Computed values

wurtzite BP, -1.2% uniaxial strain parallel to [0001] by r²SCAN (remark: without LO-TO splitting) => ω_max(Γ) 825 cm^-1; vs expt.: unstrained BP (zinc blende, F-43m): highest zone-centre phonon = 794 cm⁻¹ (300 K, Raman scattering)